First-principles data

Q: What does RPBE give for WMo in P4/mmm, no. 123?
A: The ΔEf is 0.00 eV atom⁻¹.

Q: What does SevenNet-l3i5 (machine-learned potential) give for Fe₆PtGe in P4/mmm, no. 123 (remark: doubtful: it relaxed to a cell whose proportions differ from the given one's by over 8%)?
A: The polycrystalline shear modulus in the Voigt-Reuss-Hill approximation is 34.68 GPa, the VRH Young's modulus is 95.80 GPa, the elastic stiffness coefficient c11 is 159.0 GPa, the elastic stiffness coefficient c12 is 112.4 GPa, the elastic stiffness coefficient c13 is 125.0 GPa and the elastic stiffness coefficient c33 is 168.9 GPa.

Task: estimate the DFT (PBEsol) result for ScCdInO4 in R3m (at 5 GPa).
Answer: lattice parameter a 3.420 angstrom, c-axis lattice parameter 27.54 angstrom, crystal density 6.004 g/cm³, mean NN distance 2.085 angstrom, d_min(Cd–first shell) 2.141 angstrom and longest center-to-vertex distance in the Cd coordination polyhedron 2.162 angstrom

Q: What does SevenNet-0 (machine-learned potential) give for In₃Ga₂P₂As₃ in R3m, no. 160 (+1% (0001) biaxial strain, out-of-plane dimension fixed)?
A: The ΔE vs. the undeformed cell is 1.925 meV atom⁻¹ and the average in-plane stress (tensile positive) is 1.163 GPa.

Q: What does DFT (PBEsol) give for Sn₂GePb in P4̄m2, no. 115?
A: The bulk modulus K is 42 GPa.

Q: What does r2SCAN+rVV10 give for Co₂PtNi₂ in R3̄m, no. 166 (+1.6% (0001) biaxial strain)?
A: The net spin moment is 1.09 Bohr magnetons per atom.

Task: estimate the DFT (PBEsol) result for Nb₃CN₂ in P6̄m2, no. 187.
Answer: N(E) within ~0.2 eV of EF 0.415 states/eV per atom

Task: estimate the DFT (PBEsol) result for Cu₂CoSnS₄ in Fmm2, no. 42 (under uniaxial strain of +3% in the [001] direction, other dimensions fixed).
Answer: mean NN distance 2.278 angstrom, d_min(Co–first shell) 2.232 angstrom and longest center-to-vertex distance in the Co coordination polyhedron 2.234 angstrom

Q: What does PBE+D3(BJ) give for β-tin-type InSb in I-4m2 (+0.8% biaxial strain in the (001) plane)?
A: The N(E) within ~0.2 eV of EF is 0.417 states/eV per atom, the mean Fermi velocity ⟨vF⟩ is 11.85 10⁵ m/s and the average in-plane stress (tensile positive) is 1.086 GPa.

Q: What does r2SCAN+D4 give for CdMg3S2Se2 in Cmm2 (+1.5% biaxial strain in the (001) plane, other dimensions held)?
A: The computed direct band gap is 2.699 eV.

Task: estimate the DFT (r2SCAN) result for LiSrLaTi₃O₉ in P3m1, no. 156.
Answer: computed electronic band gap 2.56 eV

Task: estimate the DFT (r2SCAN) result for Sr₂HgB₂O₆ in R3̄m, no. 166 (-3% (0001) biaxial strain).
Answer: lattice parameter a 5.108 angstrom, c-axis lattice parameter 18.57 angstrom, crystal density 5.859 g/cm³, mean NN distance 1.687 angstrom, d_min(B–first shell) 1.373 angstrom and longest center-to-vertex distance in the B coordination polyhedron 1.373 angstrom

Q: What does DFT (r2SCAN) give for GeSi₅ in Pmma, no. 51?
A: The computed electronic band gap is 0.76 eV.

Q: What does MACE-MPA-0+D3(BJ) (machine-learned potential) give for HgZnSe₂ in P3m1, no. 156 (+3% shear deformation between [112̄0] and [11̄00]) (remark: without LO-TO splitting)?
A: The maximum zone-center phonon frequency (no LO-TO splitting) is 202 cm-1.

Q: What does DFT (PBE) give for SnSiC₂ in P6₃mc, no. 186 (-0.8% (0001) biaxial strain)?
A: The mean atomic volume is 13.2 Å³/atom.

Task: estimate the DFT (PBEsol) result for Hg₂CdSeTe₂ in Imm2, no. 44 (at the lattice parameters of Hg₂ZnSeTe₂).
Answer: mean NN distance 2.674 angstrom and mean bond length between the Cd site and its 4 nearest neighbours 2.664 angstrom

Task: estimate the DFT (r2SCAN) result for gamma-TiCu in P4/nmm, no. 129.
Answer: N(E) within ~0.2 eV of EF 0.580 states/eV per atom and mean Fermi velocity ⟨vF⟩ 3.928 10⁵ m/s

Task: estimate the DFT (r2SCAN) result for LiNiP₂O₇ in C2, no. 5 (+1.6% (100) biaxial strain, out-of-plane dimension fixed).
Answer: mean NN distance 1.608 angstrom, d_min(Ni–first shell) 1.909 angstrom and longest center-to-vertex distance in the Ni coordination polyhedron 2.139 angstrom

Measurements on Ge3N4 (Fd-3m) find a bulk modulus of 295 GPa (γ, spinel, equation of state).
Task: estimate the DFT (PBE) result for spinel Ge₃N₄.
Answer: bulk modulus K 212 GPa

Task: estimate the HSE06@PBE result for LaB2O4Cl in P-1 (at 8 GPa).
Answer: computed electronic band gap 7.86 eV

Q: What does SevenNet-0 (machine-learned potential) give for Ti₂Ni₂GeSi in Pmn2₁, no. 31?
A: The ΔEf is -0.80 eV atom⁻¹.

Task: estimate the PBEsol+D3(BJ) result for demicheleite-(Cl) (BiSCl) in Pnma, no. 62 (under uniaxial strain of -4.5% in the [010] direction, other dimensions fixed).
Answer: electron band mass 0.79 m0

Q: What does PBE+D3 give for MgZn5O6 in Cm (+1.2% uniaxial strain along [100])?
A: The harmonic mean of the directional hole effective masses is 0.591 m0.

Task: estimate the HSE06@PBE result for CaSnO₂ in R3m, no. 160.
Answer: computed direct band gap 3.301 eV

Task: estimate the DFT-LDA result for Ba2RuTaO6 in P4/mmm.
Answer: mean atomic volume 12.8 Å³/atom

Q: What does rev-vdW-DF2 give for Pb₂Ga₂Te₅ in P3̄m1, no. 164?
A: The N(E) within ~0.2 eV of EF is 0.407 states/eV per atom.

In experiments on unstrained CaTiO3 (Pnma), the volume is 11.18 Å³/atom (298 K, diffraction).
Q: What does PET-OMat-S (machine-learned potential) give for cubic CaTiO₃ (-1% (001) biaxial strain)?
A: The mean atomic volume is 11.6 Å³/atom.

Task: estimate the DFT (PBE) result for IrPt₂TiSi₄ in Pm, no. 6 (at the lattice parameters of IrPt₂NiSi₄).
Answer: mean NN distance 2.418 angstrom and mean bond length between the Ti site and its 10 nearest neighbours 2.649 angstrom

Q: What does PET-OMAD-S (machine-learned potential) give for Re2Zn in I4/mmm?
A: The mean atomic volume is 14.1 Å³/atom.

Experiment gives InSe (γ, R3m) at ambient pressure a band gap of 1.29 eV.
Task: estimate the GW (G₀W₀@PBE) result for γ-InSe in R3m, no. 160 (pressure: 4.5 GPa).
Answer: computed electronic band gap 1.20 eV

In experiments on SiC (P63mc), the formation enthalpy is -66.6 kJ/mol (4H).
Q: What does DFT (PBEsol) give for 4H-SiC in P63mc (started as P63mc)?
A: The ΔEf is -0.27 eV atom⁻¹.

Task: estimate the SevenNet-l3i5 (machine-learned potential) result for FeCoNi in P3m1.
Answer: mean atomic volume 10.9 Å³/atom